crystal	space group	experiment	theory	result
barium silver arsenide BaAgAs	P63/mmc, #194	a = 4.613 Å (X-ray diffraction)	DFT (PBEsol)	density 6.636 g/cm³; mean distance to the nearest neighbour 2.906 Å; lattice constant a 4.567 Å; lattice constant c 8.868 Å; mean distance from the As site to its 3 nearest neighbours 2.637 Å
scandium gold germanide ScAuGe	P63mc, #186	a = 4.308 Å (Guinier powder X-ray diffraction)	DFT (PBEsol)	density 9.567 g/cm³; mean distance to the nearest neighbour 2.659 Å; lattice constant a 4.311 Å; lattice constant c 6.786 Å; mean distance from the Sc site to its 12 nearest neighbours 3.025 Å
B2 FeTi	-	density = 6.5 g/cm³ (CsCl type), a = 2.977 Å (CsCl structure, 298 K)	DFT (PBEsol)	density 6.969 g/cm³; mean distance to the nearest neighbour 2.523 Å; lattice constant a 2.913 Å; mean distance from the Fe site to its 8 nearest neighbours 2.523 Å
strontium palladium germanide SrPd2Ge2	I4/mmm, #139	a = 4.42, c = 10.104 Å (ThCr2Si2 type, X-ray powder diffraction)	DFT (PBEsol)	density 7.605 g/cm³; mean distance to the nearest neighbour 2.677 Å; lattice constant a 4.360 Å; lattice constant c 10.24 Å; mean distance from the Pd site to its 4 nearest neighbours 2.507 Å